Relaxed structures from a DFT study of interstitial Cl in ZrSiO4 (I41/amd)

They can include metastable forms and reference structures, such as a clean host or a free molecule. Learned potentials proposed many of the starting structures, and made any amorphous part.

A periodic cell (ClO168Si42Zr42, charge +1), relaxed in r2SCAN:
253
Lattice="-13.2452 0 5.988 -6.6226 -13.2452 0 3.3113 3.3113 14.9701" pbc="T T T"
O -4.53 -8.283 0.311
Si -3.315 -4.96 0.74
O -6.623 -10.362 1.141
O -6.843 -12.813 1.395
O -9.909 -12.808 1.822
O -3.316 -6.182 1.813
O -3.31 -3.747 1.82
Si -6.622 -4.956 2.246
Zr -3.322 -1.656 2.249
Si -6.708 -11.416 2.352
O -7.835 -8.293 2.671
O -5.405 -8.285 2.681
O -5.404 -1.651 2.667
O -1.239 -1.739 2.674
O -12.024 -11.593 3.305
O -7.844 -4.967 3.312
O -5.401 -4.96 3.315
O -7.917 -11.45 3.389
O -5.494 -11.347 3.444
Zr -9.932 -4.984 3.724
Zr -3.315 -4.954 3.746
Si -6.624 -1.654 3.737
Zr -9.967 -11.587 3.76
Si -6.627 -8.265 3.76
O -9.879 -2.896 4.106
O -9.957 -9.503 4.171
O -9.932 -7.069 4.165
O -3.319 -7.048 4.164
O -3.32 -2.873 4.173
O -3.309 -0.435 4.167
O 0.017 -0.436 4.749
O -13.222 -9.508 4.801
O -13.25 -7.077 4.808
O -6.623 -7.034 4.813
O -6.616 -2.875 4.806
O -6.628 -0.437 4.813
O -6.659 -9.453 4.872
Zr -13.21 -11.594 5.218
Si -9.941 -8.286 5.243
Zr -13.253 -5.011 5.218
Zr -6.624 -4.961 5.24
Si -9.917 -1.728 5.228
Si -3.311 -1.652 5.243
Zr -6.645 -11.565 5.289
O -17.683 -11.347 5.543
O -15.26 -11.447 5.59
O -11.154 -11.597 5.675
O -8.724 -11.605 5.695
O -11.16 -4.99 5.666
O -8.718 -4.988 5.657
O -4.534 -4.964 5.664
O -2.095 -4.972 5.666
O -15.345 -8.298 6.308
O -11.162 -8.291 6.314
O -8.727 -8.284 6.322
O -4.536 -8.263 6.32
O -11.123 -1.954 6.291
O -8.698 -1.744 6.307
O -4.532 -1.653 6.312
O -2.093 -1.639 6.316
Si -16.466 -11.414 6.631
Zr -13.244 -8.308 6.733
Zr -6.636 -8.268 6.748
Si -9.934 -5.025 6.726
Si -3.315 -4.965 6.736
Zr -6.613 -1.663 6.733
Si -9.941 -11.602 6.757
Zr -13.273 -1.82 6.754
O -13.294 -3.834 7.13
O -13.245 -10.383 7.167
O -6.614 -10.376 7.182
O -13.25 -6.237 7.162
O -6.627 -6.186 7.162
O -6.625 -3.751 7.163
O -6.648 0.427 7.16
O 0.011 0.432 7.163
Cl -11.577 0.322 7.49
O -9.694 0.435 7.589
O -16.553 -10.361 7.843
O -9.947 -10.382 7.823
O -9.942 -6.23 7.808
O -3.314 -6.182 7.811
O -9.89 -3.83 7.838
O -3.311 -3.745 7.807
O -3.33 0.426 7.824
Si -13.257 -11.603 8.238
Zr -9.943 -8.302 8.24
Zr -3.318 -8.271 8.235
Zr -16.558 -8.241 8.237
Si -13.253 -5.029 8.241
Si -6.624 -4.97 8.236
Zr -9.909 -1.818 8.216
Zr -3.312 -1.658 8.238
Si 0.006 1.644 8.25
O -14.476 -8.293 8.662
O -12.033 -8.301 8.664
O -7.848 -8.286 8.667
O -5.406 -8.279 8.664
O -12.061 -1.952 8.675
O -7.851 -1.677 8.659
O -5.41 -1.658 8.654
O -1.218 -1.651 8.657
O -14.489 -11.597 9.307
O -12.042 -11.603 9.315
O -14.469 -4.993 9.311
O -12.028 -4.992 9.302
O -7.841 -4.985 9.312
O -5.403 -4.968 9.306
O -1.219 1.645 9.312
O 1.227 1.648 9.324
Si -13.253 -8.295 9.733
Si -6.626 -8.283 9.735
Zr -9.931 -5.009 9.747
Zr -3.31 -4.96 9.726
Si -13.265 -1.726 9.74
Si -6.624 -1.663 9.729
Si 0.005 -1.65 9.726
Zr -3.313 1.645 9.735
Zr -16.552 -11.532 9.797
O -9.998 -0.434 10.065
O -16.551 -9.482 10.18
O -9.937 -9.513 10.165
O -9.938 -7.077 10.16
O -3.317 -7.052 10.152
O -9.906 -2.882 10.151
O -3.313 -2.872 10.152
O -3.314 -0.438 10.157
O -13.259 -9.514 10.807
O -6.619 -9.5 10.812
O -13.25 -7.076 10.807
O -6.62 -7.066 10.811
O -6.627 -2.88 10.801
O -6.63 -0.437 10.793
O 0.012 -0.432 10.801
O -13.303 -2.896 10.859
Si -16.561 -8.251 11.241
Si -9.938 -8.294 11.233
Si -3.313 -8.275 11.211
Zr -13.251 -4.985 11.24
Zr -6.621 -4.972 11.225
Si -3.315 -1.656 11.228
Si -9.949 -1.628 11.193
Zr -6.61 1.647 11.233
Zr 0.006 1.657 11.239
O -15.351 -11.589 11.648
O -11.153 -4.97 11.647
O -8.714 -4.982 11.649
O -4.531 -4.952 11.644
O -2.089 -4.951 11.644
O -17.767 -11.594 11.671
O -4.528 1.651 11.654
O -2.088 1.655 11.654
O 2.102 1.707 11.689
O -15.341 -8.262 12.307
O -11.156 -8.286 12.304
O -8.716 -8.283 12.303
O -4.517 -8.276 12.31
O -4.537 -1.654 12.297
O -2.095 -1.652 12.298
O -11.163 -1.64 12.271
O -8.725 -1.604 12.263
Zr -13.247 -8.288 12.727
Zr -6.634 -8.28 12.725
Si -9.934 -4.966 12.721
Si -3.309 -4.94 12.709
Zr -13.249 -1.666 12.723
Zr -6.63 -1.661 12.712
Zr -0.004 -1.651 12.718
Si -3.307 1.658 12.725
Si -9.932 1.657 12.75
O -13.254 -10.379 13.149
O -13.244 -6.193 13.15
O -6.627 -3.751 13.14
O -6.632 0.432 13.146
O 0.002 0.438 13.148
O -6.616 -10.366 13.16
O -6.608 -6.191 13.151
O -13.238 -3.754 13.161
O -16.551 -10.365 13.808
O -9.931 -10.368 13.794
O -9.934 -6.183 13.794
O -3.32 -6.17 13.774
O -9.931 -3.739 13.781
O -3.308 -3.736 13.797
O -9.926 0.438 13.812
O -3.311 0.439 13.797
Zr -9.928 -8.275 14.22
Zr -3.314 -8.22 14.16
Si -13.242 -4.975 14.225
Si -6.617 -4.967 14.218
Zr -9.938 -1.653 14.205
Zr -3.315 -1.643 14.216
Si -6.627 1.649 14.224
Si 0 1.654 14.223
O -14.468 -8.29 14.643
O -12.023 -8.291 14.645
O -7.823 -8.28 14.639
O -12.023 -1.653 14.637
O -7.849 -1.67 14.626
O -5.407 -1.664 14.636
O -1.226 -1.644 14.644
O -5.376 -8.28 14.651
O -14.464 -4.974 15.293
O -12.02 -4.974 15.293
O -7.836 -4.966 15.288
O -5.394 -4.963 15.29
O 1.225 1.637 15.294
O -7.845 1.652 15.302
O -5.405 1.653 15.292
O -1.214 1.658 15.297
Si -13.246 -8.291 15.709
Si -6.61 -8.279 15.718
Zr -9.927 -4.961 15.709
Zr -3.31 -4.928 15.713
Si -6.63 -1.665 15.703
Zr -9.929 1.657 15.741
Zr -3.311 1.66 15.713
O -16.563 -9.496 16.14
O -9.914 -9.498 16.125
O -9.919 -7.056 16.13
O -9.93 -2.869 16.129
O -3.308 -2.867 16.145
O -3.316 -0.43 16.141
O -9.937 -0.429 16.151
O -13.25 -9.505 16.794
O -13.248 -7.066 16.776
O -6.623 -7.056 16.783
O -13.242 -2.87 16.784
O -6.623 -2.882 16.783
O -6.639 -0.444 16.768
Si -9.924 -8.279 17.192
Zr -13.237 -4.956 17.206
Zr -6.624 -4.975 17.213
Si -9.934 -1.657 17.21
Zr -6.619 1.643 17.215
O -11.141 -4.964 17.623
O -8.708 -4.965 17.628
O -4.53 1.673 17.633
O -8.706 1.669 17.67
O -15.344 -8.281 18.275
O -11.141 -8.292 18.255
O -11.153 -1.669 18.284
O -8.716 -1.664 18.286
Zr -13.22 -8.254 18.667
Si -9.927 -4.978 18.699
Si -9.921 1.683 18.749
O -13.209 -6.142 19.079
O -13.247 -3.723 19.135
O -6.64 2.874 19.205
O -9.966 0.428 19.789
O -9.87 2.877 19.876
Si -13.243 -4.954 20.19
O -12.03 -1.664 20.626

A periodic cell (ClO64Si16Zr16, charge +1), relaxed in r2SCAN with forces of up to 0.20 eV/Å left:
97
Lattice="6.6226 -6.6226 5.988 6.6226 6.6226 5.988 -6.6226 -6.6226 5.988" pbc="T T T"
O -1.22 -1.688 2.683
O 1.226 -1.668 2.68
Si 0.002 -1.678 3.751
Zr 3.313 1.633 3.775
O 3.29 -2.839 4.2
O 3.317 -0.426 4.181
O 0.038 -2.899 4.823
O -0.03 -0.456 4.822
Zr -0.074 -4.981 5.283
Si 3.301 -1.618 5.272
O -4.56 -4.97 5.68
O -2.127 -4.977 5.686
O 2.082 -4.97 5.678
O 4.523 -4.942 5.717
O 2.089 1.643 5.666
O 4.521 1.669 5.671
O 4.521 -1.655 6.33
O 2.079 -1.627 6.326
Si -3.341 -5.015 6.743
Zr -0.005 -1.675 6.735
Si 3.3 1.665 6.745
Zr 6.619 4.965 6.74
Si 3.285 -4.966 6.773
Zr 6.595 -1.7 6.751
O 6.645 -6.205 7.149
O 6.618 -3.776 7.142
O -0.025 -6.2 7.161
O 0.005 -3.768 7.176
O 6.436 0.44 7.202
O 6.585 2.874 7.158
O -3.33 -6.221 7.815
O 3.299 -6.189 7.825
O -3.336 -3.819 7.846
O 3.274 -3.736 7.817
O 3.291 0.45 7.819
O 3.272 2.888 7.804
Cl 8.873 0.528 8.05
Zr -3.306 -8.265 8.233
Zr 3.309 -8.281 8.247
Si -0.006 -4.989 8.245
Si 6.636 -4.988 8.221
Si 6.435 1.694 8.243
Zr 3.295 -1.63 8.252
O -1.226 -8.266 8.681
O 1.214 -8.26 8.663
O 7.819 -1.82 8.667
O -1.223 -1.698 8.656
O 5.386 -1.683 8.678
O 1.204 -1.641 8.653
O -1.226 -4.984 9.318
O 1.212 -5.001 9.313
O 5.41 -4.992 9.264
O 7.851 -4.987 9.302
O 5.279 1.717 9.347
O 7.674 1.697 9.353
Si 0.003 -8.274 9.745
Zr 3.323 -4.937 9.69
Si -0.003 -1.667 9.733
Si 6.613 -1.701 9.742
Zr 3.229 1.673 9.737
Zr 9.971 1.763 9.901
O 3.232 -9.488 10.139
O 3.28 -2.831 10.12
O 3.36 -7.035 10.218
O 9.946 -2.887 10.174
O 3.284 -0.406 10.172
O 10.026 -0.432 10.157
O -0.017 -9.507 10.806
O 0.026 -7.064 10.837
O -0.002 -2.887 10.801
O 6.643 -2.888 10.838
O -0.017 -0.448 10.804
O 6.626 -0.442 10.777
Zr -0.005 -11.608 11.231
Si 3.316 -8.297 11.241
Zr -0.01 -4.965 11.225
Zr 6.655 -4.975 11.202
Si 3.304 -1.639 11.224
Si 9.954 -1.644 11.234
O 4.609 -4.68 11.499
O 2.139 -4.836 11.614
O 4.547 -8.518 12.282
O 2.101 -8.297 12.335
O 2.095 -1.687 12.31
O 4.53 -1.654 12.293
O 11.159 -1.668 12.321
O 8.721 -1.626 12.294
Si 3.443 -4.755 12.568
Zr 6.629 -1.674 12.727
O 6.552 -6.192 13.136
O 3.75 -6.319 13.188
O 6.612 -3.75 13.174
O 3.428 -3.76 13.833
Zr 3.36 -8.464 14.228
Si 6.574 -4.982 14.222
O 5.357 -4.995 15.313
O 7.788 -4.993 15.298

A periodic cell (ClO64Si16Zr16, charge +1), relaxed in r2SCAN with forces of up to 0.26 eV/Å left:
97
Lattice="6.6226 -6.6226 5.988 6.6226 6.6226 5.988 -6.6226 -6.6226 5.988" pbc="T T T"
O 1.21 -1.66 2.663
O -1.239 -1.608 2.66
Si -0.015 -1.637 3.731
Zr 3.312 1.659 3.709
O 3.307 -2.864 4.2
O 3.317 -0.426 4.161
O -0.016 -2.863 4.795
O -0.021 -0.416 4.806
Zr 0.007 -4.957 5.222
Si 3.309 -1.637 5.243
O 2.1 -4.981 5.641
O 4.552 -5.004 5.649
O 2.071 1.639 5.647
O 4.484 1.656 5.625
O -4.508 -4.979 5.654
O -2.069 -4.995 5.669
O 2.086 -1.614 6.308
O 4.521 -1.646 6.323
Si -3.292 -4.98 6.728
Si 3.322 -4.986 6.694
Zr 6.598 -1.667 6.719
Zr 0.015 -1.644 6.733
Si 3.28 1.647 6.714
Zr 6.617 4.974 6.734
O 6.664 -6.188 7.143
O 0.012 -3.728 7.13
O 6.632 -3.745 7.139
O 6.615 0.447 7.125
O 0.046 -6.166 7.173
O 6.417 2.903 7.182
O 3.348 -3.72 7.725
O -3.312 -6.192 7.803
O 3.32 -6.165 7.819
O -3.288 -3.763 7.81
O 3.324 0.429 7.78
O 3.301 2.862 7.769
Zr 3.311 -8.341 8.176
Si 6.684 -4.966 8.196
Si 0.033 -4.925 8.227
Zr 3.307 -1.625 8.206
Si 6.614 1.663 8.216
Zr -3.31 -8.25 8.251
O -1.215 -8.267 8.619
O 7.846 -1.619 8.624
O 1.238 -8.244 8.695
O 5.403 -1.659 8.652
O -1.216 -1.643 8.66
O 1.223 -1.648 8.651
O 7.869 1.703 9.247
O 5.46 -4.967 9.268
O 7.871 -4.954 9.29
O -1.211 -4.94 9.284
O 1.244 -4.827 9.303
O 5.418 1.589 9.314
Zr 3.455 -4.819 9.552
Si -0.03 -8.271 9.719
Si 0.004 -1.641 9.725
Si 6.636 -1.639 9.714
Zr 3.333 1.576 9.708
Zr 9.963 1.67 9.746
O 3.39 -9.645 10.104
O 3.304 -2.86 10.108
O 9.926 -2.871 10.142
O 3.301 -0.459 10.147
O 9.919 -0.435 10.137
O 3.406 -7.287 10.153
O -0.013 -9.498 10.782
O -0.153 -7.062 10.793
O -0.031 -2.856 10.807
O 6.648 -2.867 10.778
O 0.023 -0.432 10.802
O 6.645 -0.427 10.797
Zr 0.03 -11.59 11.203
Cl 2.323 -6.151 11.249
Zr -0.137 -4.906 11.225
Zr 6.642 -4.945 11.229
Si 3.311 -1.666 11.227
Si 9.925 -1.647 11.21
Si 3.376 -8.549 11.255
O 4.52 -4.778 11.614
O 1.913 -4.6 12.129
O 2.111 -8.509 12.271
O 4.553 -8.37 12.326
O 2.097 -1.706 12.299
O 8.714 -1.652 12.295
O 4.54 -1.65 12.273
O 11.143 -1.633 12.283
Zr 6.616 -1.631 12.715
Si 3.44 -4.846 12.824
O 6.588 -6.163 13.13
O 6.656 -3.727 13.151
O 3.419 -6.142 13.8
O 3.506 -3.68 13.909
Zr 3.324 -8.284 14.227
Si 6.64 -4.955 14.217
O 5.44 -4.963 15.311
O 7.872 -4.987 15.272

A periodic cell (ClO64Si16Zr16, atomic moments summing to 0.9 μB), relaxed in r2SCAN with forces of up to 0.25 eV/Å left:
97
Lattice="6.6226 -6.6226 5.988 6.6226 6.6226 5.988 -6.6226 -6.6226 5.988" pbc="T T T"
O 1.238 -1.656 2.682
O -1.201 -1.62 2.682
Si 0.012 -1.63 3.745
Zr 3.318 1.659 3.73
O 3.383 -2.801 4.123
O 3.305 -0.401 4.157
O -0.057 -2.829 4.84
O 0.038 -0.414 4.818
Zr 0.003 -4.893 5.228
Si 3.322 -1.613 5.233
O -4.523 -4.96 5.66
O -2.077 -4.941 5.662
O 4.52 -4.939 5.655
O 2.1 -4.557 5.719
O 2.099 1.659 5.674
O 4.535 1.669 5.652
O 2.1 -1.641 6.296
O 4.539 -1.626 6.292
Si -3.301 -4.955 6.723
Si 3.309 -4.872 6.745
Zr 0.017 -1.651 6.731
Zr 6.624 -1.661 6.731
Si 3.325 1.66 6.74
Zr 6.656 4.974 6.74
O 0.091 -6.181 7.11
O 6.604 -3.77 7.129
O 6.591 2.895 7.112
O 6.63 -6.191 7.153
O -0.03 -3.749 7.154
O 6.654 0.454 7.204
O 3.264 -6.163 7.742
O -3.299 -6.173 7.793
O -3.297 -3.737 7.793
O 3.33 0.432 7.801
O 3.35 2.848 7.847
O 3.393 -3.72 7.876
Zr -3.296 -8.25 8.215
Zr 3.331 -8.289 8.242
Si 0.021 -4.977 8.215
Si 6.628 -4.969 8.225
Zr 3.304 -1.64 8.231
Si 6.623 1.722 8.226
O -1.195 -8.244 8.648
O 7.762 -1.789 8.594
O -1.162 -1.747 8.592
O 5.354 -1.731 8.603
O 1.23 -8.266 8.662
O 1.244 -1.656 8.651
O -1.207 -5.003 9.279
O 5.418 -4.978 9.31
O 7.853 -4.96 9.291
O 1.234 -4.948 9.297
O 5.409 1.688 9.303
O 7.826 1.944 9.283
Si 0.016 -8.262 9.734
Zr 3.326 -4.955 9.736
Si 0.019 -1.664 9.714
Si 6.538 -1.723 9.692
Zr 3.33 1.659 9.731
Zr 9.992 1.788 9.72
O 3.313 -7.041 10.142
O 9.91 -2.885 10.131
O 10.668 -0.578 10.148
O 3.322 -9.486 10.165
O 3.324 -2.876 10.184
O 3.323 -0.432 10.16
Cl 8.599 -0.172 10.465
O 0.014 -9.487 10.798
O 0.014 -7.044 10.807
O 0.006 -2.875 10.787
O 6.638 -2.889 10.811
O 6.284 -0.483 10.756
O 0.035 -0.437 10.781
Zr 0.013 -11.588 11.225
Si 3.314 -8.255 11.22
Zr 0.008 -4.959 11.222
Zr 6.634 -4.975 11.236
Si 3.331 -1.649 11.235
Si 10.037 -1.731 11.265
O 2.098 -4.964 11.666
O 4.541 -4.997 11.67
O 2.101 -8.256 12.297
O 4.528 -8.236 12.302
O 4.534 -1.672 12.328
O 2.107 -1.642 12.303
O 8.805 -1.859 12.384
O 11.207 -1.744 12.377
Si 3.318 -4.975 12.738
Zr 6.629 -1.678 12.736
O 6.634 -3.746 13.15
O 6.626 -6.187 13.168
O 3.355 -3.731 13.786
O 3.287 -6.172 13.85
Zr 3.354 -8.298 14.19
Si 6.648 -4.958 14.224
O 7.865 -4.965 15.291
O 5.433 -4.909 15.296

A periodic cell (ClO168Si42Zr42, atomic moments summing to 0.9 μB), relaxed in r2SCAN:
253
Lattice="-13.2452 0 5.988 -6.6226 -13.2452 0 3.3113 3.3113 14.9701" pbc="T T T"
O -4.535 -8.275 0.322
Si -3.291 -4.984 0.74
O -6.617 -12.816 1.173
O -6.628 -10.379 1.177
O -9.936 -12.811 1.824
O -3.305 -6.192 1.824
O -3.278 -3.755 1.807
Si -6.626 -11.6 2.248
Zr -3.309 -1.661 2.245
Si -6.518 -5.068 2.286
O -7.842 -8.292 2.681
O -5.406 -8.274 2.672
O -1.222 -1.656 2.668
O -5.426 -1.617 2.661
O -12.027 -11.57 3.321
O -7.848 -11.601 3.317
O -7.755 -5.18 3.399
O -5.35 -5.093 3.405
Zr -9.935 -11.596 3.746
Zr -9.935 -4.998 3.749
Si -6.62 -8.293 3.754
Zr -3.278 -4.977 3.76
Si -6.638 -1.564 3.754
O -9.862 -2.871 4.113
O -9.931 -9.505 4.169
O -9.943 -7.069 4.176
O -3.294 -7.065 4.173
O -3.322 -2.879 4.159
O -3.325 -0.442 4.169
O -6.673 -2.856 4.749
O -13.244 -9.488 4.817
O -6.622 -9.522 4.814
O -13.246 -7.055 4.821
O -0.006 -0.438 4.812
O -6.598 -7.103 4.861
O -6.537 -0.407 4.886
Zr -6.627 -11.595 5.244
Si -9.932 -8.29 5.246
Zr -13.238 -4.967 5.238
Si -9.926 -1.67 5.221
Si -3.321 -1.664 5.239
Zr -13.243 -11.572 5.259
Zr -6.608 -4.986 5.25
O -17.78 -11.576 5.669
O -15.338 -11.595 5.665
O -11.153 -11.579 5.67
O -8.717 -11.596 5.667
O -11.136 -4.956 5.653
O -8.71 -4.963 5.662
O -4.513 -4.954 5.688
O -2.075 -4.963 5.671
O -15.338 -8.276 6.315
O -11.153 -8.287 6.316
O -8.713 -8.288 6.317
O -4.523 -8.286 6.322
O -11.145 -1.702 6.297
O -4.532 -1.683 6.319
O -2.098 -1.659 6.307
O -8.71 -1.64 6.297
Si -16.558 -11.589 6.737
Si -9.935 -11.59 6.743
Zr -13.245 -8.27 6.737
Zr -6.617 -8.284 6.743
Si -9.923 -4.965 6.737
Si -3.293 -4.963 6.749
Zr -13.237 -1.659 6.732
Zr -6.622 -1.648 6.739
O -13.246 -10.362 7.17
O -6.63 -10.373 7.166
O -13.227 -6.184 7.16
O -6.619 -6.183 7.168
O -13.231 -3.745 7.16
O -6.622 -3.738 7.152
O -6.626 0.443 7.187
O -0.01 0.434 7.167
O -16.555 -10.37 7.811
O -9.932 -10.373 7.818
O -9.93 -6.187 7.805
O -3.297 -6.185 7.817
O -9.922 -3.747 7.808
O -3.29 -3.745 7.822
O -9.941 0.433 7.803
O -3.319 0.435 7.813
Si -13.248 -11.579 8.248
Zr -16.556 -8.281 8.237
Zr -9.931 -8.28 8.235
Zr -3.311 -8.277 8.236
Si -13.228 -4.965 8.231
Si -6.616 -4.955 8.231
Zr -9.934 -1.657 8.225
Zr -3.32 -1.656 8.238
Si -0.01 1.654 8.239
O -14.463 -8.269 8.656
O -12.022 -8.269 8.657
O -7.843 -8.276 8.661
O -5.403 -8.278 8.662
O -12.027 -1.654 8.651
O -7.847 -1.648 8.66
O -5.408 -1.649 8.663
O -1.235 -1.649 8.661
O -18.651 -11.595 9.306
O -14.47 -11.578 9.316
O -12.027 -11.577 9.319
O -14.446 -4.969 9.305
O -12.012 -4.962 9.304
O -7.836 -4.957 9.303
O -5.396 -4.954 9.303
O -1.228 1.655 9.314
O 1.21 1.656 9.31
Zr -16.563 -11.592 9.732
Si -13.242 -8.269 9.728
Si -6.624 -8.277 9.731
Zr -9.925 -4.966 9.726
Zr -3.305 -4.966 9.732
Si -13.246 -1.655 9.726
Si -6.628 -1.644 9.735
Si -0.017 -1.648 9.732
Zr -3.317 1.655 9.743
O -9.944 -2.874 10.148
O -9.951 -0.435 10.142
O -16.56 -9.501 10.158
O -9.932 -9.501 10.164
O -9.934 -7.059 10.152
O -3.313 -7.056 10.156
O -3.317 -2.873 10.165
O -3.322 -0.433 10.159
O -13.24 -9.488 10.795
O -6.631 -9.497 10.803
O -13.241 -7.051 10.803
O -6.621 -7.057 10.802
O -13.247 -2.874 10.797
O -6.622 -2.867 10.802
O -6.624 -0.426 10.812
O -0.01 -0.43 10.805
Zr -13.253 -11.58 11.236
Si -16.554 -8.283 11.232
Si -9.933 -8.275 11.226
Si -3.314 -8.274 11.229
Zr -13.232 -4.96 11.227
Zr -6.621 -4.966 11.223
Si -9.95 -1.651 11.216
Si -3.322 -1.65 11.231
Zr -0.005 1.657 11.232
O -11.151 -4.964 11.647
O -8.714 -4.965 11.644
O -4.529 -4.973 11.649
O -17.784 -11.593 11.653
O -15.346 -11.602 11.653
O -2.088 -4.972 11.651
O -2.097 1.627 11.672
O -4.536 1.655 11.677
O 2.087 1.655 11.655
O -15.334 -8.275 12.302
O -11.152 -8.271 12.302
O -8.713 -8.266 12.297
O -4.535 -8.28 12.299
O -11.171 -1.651 12.289
O -8.732 -1.642 12.281
O -4.53 -1.645 12.313
O -2.103 -1.647 12.31
Si -16.565 -11.589 12.725
Zr -13.248 -8.261 12.718
Zr -6.621 -8.277 12.723
Si -9.932 -4.956 12.717
Si -3.309 -4.977 12.718
Zr -13.26 -1.652 12.722
Zr -6.641 -1.664 12.723
Zr 0.019 -1.664 12.717
Si -3.316 1.641 12.747
O -6.611 -10.37 13.142
O -13.303 -10.345 13.104
O -6.62 -6.197 13.149
O -6.639 -3.773 13.118
O -13.242 -3.737 13.149
O -13.235 -6.174 13.151
O -0.004 0.431 13.162
O -6.608 0.453 13.197
O -16.565 -10.368 13.796
O -9.9 -10.356 13.793
O -9.928 -6.172 13.792
O -3.317 -6.189 13.798
O -3.304 -3.753 13.784
O -9.949 -3.739 13.788
O -9.944 0.44 13.8
O -3.334 0.444 13.86
Zr -3.312 -8.282 14.221
Zr -9.93 -8.242 14.21
Si -13.241 -4.954 14.223
Si -6.624 -4.972 14.214
Zr -3.276 -1.691 14.207
Zr -9.97 -1.649 14.205
Si -6.644 1.722 14.217
Si 0.017 1.663 14.219
O -14.465 -8.261 14.642
O -7.838 -8.268 14.64
O -5.4 -8.287 14.649
O -5.502 -1.784 14.585
O -1.156 -1.764 14.58
O -12.045 -1.651 14.647
O -7.913 -1.745 14.594
O -12.024 -8.27 14.654
O -14.459 -4.956 15.295
O -12.021 -4.951 15.294
O -7.84 -4.957 15.291
O -5.403 -4.976 15.288
O -7.862 1.698 15.291
O -1.198 1.709 15.294
O 1.232 1.651 15.293
O -5.439 1.937 15.276
Si -13.252 -8.253 15.717
Si -6.622 -8.283 15.718
Zr -3.317 -4.991 15.717
Zr -9.932 -4.944 15.717
Si -6.724 -1.724 15.684
Zr -9.943 1.659 15.72
Zr -3.263 1.794 15.718
O -16.559 -9.493 16.145
O -9.887 -9.419 16.11
O -9.937 -7.017 16.146
O -9.94 -2.867 16.145
O -3.348 -2.907 16.12
O -2.562 -0.608 16.148
O -9.939 -0.429 16.148
Cl -4.628 -0.169 16.449
O -6.964 -0.485 16.745
O -13.309 -9.449 16.819
O -6.625 -7.063 16.79
O -13.239 -7.034 16.788
O -13.256 -2.868 16.79
O -6.616 -2.893 16.805
Si -9.935 -8.229 17.223
Zr -13.238 -4.959 17.216
Zr -6.619 -4.984 17.219
Si -9.929 -1.649 17.217
Zr -6.641 1.73 17.209
O -11.149 -4.953 17.641
O -8.709 -4.957 17.644
O -8.718 1.679 17.64
O -4.548 2.065 17.712
O -15.346 -8.261 18.296
O -11.156 -8.253 18.289
O -8.726 -1.692 18.314
O -11.152 -1.647 18.284
Zr -13.254 -8.265 18.719
Si -9.931 -4.957 18.713
Si -9.936 1.661 18.712
O -13.248 -6.187 19.142
O -13.227 -3.758 19.124
O -6.691 2.884 19.147
O -9.926 0.436 19.776
O -9.935 2.877 19.788
Si -13.244 -4.966 20.211
O -11.998 -1.657 20.635

A periodic cell (ClO64Si16Zr16, charge -1), relaxed in r2SCAN:
97
Lattice="6.6226 -6.6226 5.988 6.6226 6.6226 5.988 -6.6226 -6.6226 5.988" pbc="T T T"
O 1.237 -1.664 2.647
O -1.206 -1.652 2.666
Si 0.022 -1.653 3.728
Zr 3.306 1.668 3.742
O 3.32 -2.875 4.164
O 3.282 -0.431 4.171
O 0.016 -2.868 4.805
O 0.044 -0.427 4.793
Zr 0.016 -4.938 5.246
Si 3.303 -1.657 5.24
O -4.52 -4.963 5.644
O 4.558 -4.996 5.624
O 2.123 -4.954 5.674
O -2.09 -4.945 5.655
O 4.521 1.639 5.655
O 2.08 1.663 5.672
O 2.099 -1.686 6.333
O 4.529 -1.634 6.3
Si -3.308 -4.959 6.728
Si 3.367 -4.959 6.725
Zr -0.013 -1.569 6.735
Zr 6.62 -1.643 6.729
Si 3.308 1.675 6.731
Zr 6.609 4.971 6.705
O -0.071 -6.177 7.092
O 6.641 0.465 7.145
O 6.664 -6.179 7.151
O 0.067 -3.75 7.198
O 6.621 -3.74 7.156
O 6.632 2.885 7.152
O -3.337 -6.169 7.81
O 3.344 -6.165 7.807
O -3.322 -3.737 7.796
O 3.502 -3.739 7.772
O 3.345 0.465 7.808
O 3.322 2.901 7.791
Zr -3.303 -8.269 8.222
Zr 3.315 -8.246 8.235
Si 0.002 -5.025 8.227
Si 6.642 -4.965 8.22
Zr 3.335 -1.614 8.235
Si 6.633 1.674 8.229
O 1.01 -1.004 8.501
O -1.271 -1.689 8.638
O 7.852 -1.651 8.645
O 5.443 -1.556 8.595
O -1.223 -8.252 8.687
O 1.22 -8.263 8.665
O 1.167 -5.416 9.287
O 5.435 -5.02 9.302
O -1.23 -4.938 9.292
O 7.859 -4.934 9.293
O 5.411 1.677 9.299
O 7.856 1.676 9.3
Cl 1.692 -3.012 9.523
Si 0.002 -8.261 9.74
Zr 3.342 -4.944 9.729
Si -0.037 -1.586 9.702
Si 6.627 -1.627 9.712
Zr 3.315 1.662 9.717
Zr 9.947 1.658 9.72
O 3.311 -9.495 10.145
O 3.338 -7.054 10.143
O 3.313 -0.456 10.146
O 9.938 -0.431 10.144
O 9.915 -2.871 10.177
O 3.976 -2.876 10.271
O 0.013 -9.498 10.793
O 6.673 -2.84 10.791
O 0.004 -0.41 10.834
O 6.63 -0.403 10.771
O -0.061 -7.077 10.853
O -0.365 -2.777 10.883
Zr 0.017 -11.579 11.21
Si 3.315 -8.271 11.212
Zr -0.027 -4.966 11.22
Zr 6.602 -4.928 11.199
Si 3.443 -1.68 11.226
Si 9.935 -1.637 11.232
O 4.514 -5.038 11.633
O 2.081 -4.94 11.644
O 2.148 -1.752 12.236
O 2.089 -8.266 12.276
O 4.526 -8.275 12.286
O 8.709 -1.618 12.297
O 11.114 -1.571 12.348
O 4.565 -1.502 12.384
Si 3.307 -4.971 12.711
Zr 6.64 -1.631 12.724
O 6.488 -6.07 13.024
O 6.608 -3.69 13.15
O 3.283 -6.183 13.791
O 3.36 -3.748 13.78
Zr 3.303 -8.277 14.209
Si 6.617 -4.941 14.188
O 5.414 -4.979 15.277
O 7.85 -4.921 15.251
